We ran MEAM (force field) on MnFe3 (R-3m) and found that its bulk elastic modulus is 165 GPa.

We ran DFT (r2SCAN) on ZrNbB4 (P6/mmm, no. 191) and found that its bulk elastic modulus is 268 GPa.

We ran GFN1-xTB (tight binding) on InGaAl8P10 (Cm) and found that its bulk elastic modulus is 69 GPa.

When BaSr2Nb3O9 (P4/mmm, no. 123) is calculated with MACE-MPA-0 (machine-learned potential), the bulk elastic modulus is 166 GPa.

We ran DFT-PBEsol on ZrS2 (P21/c) and found that its bulk elastic modulus is 70 GPa. Experimentally, ZrS2 (P-3m1) has a bulk modulus of 32.7 GPa (powder, synchrotron XRD without pressure medium).

We ran PET-OMat-S (machine-learned potential) on Ba2FeTaO6 (P4/mmm, no. 123) (remark: not the ground state) and found that its bulk elastic modulus is 142 GPa.

When K2WCl6 (Fm-3m, no. 225) is calculated with DFT-PBE, the bulk elastic modulus is 13 GPa.

When wurtzite AgBr is calculated with GFN1-xTB (tight binding), the bulk elastic modulus is 37 GPa. As measured, AgBr (phase not stated) has a bulk modulus of 41.95 GPa (195 K).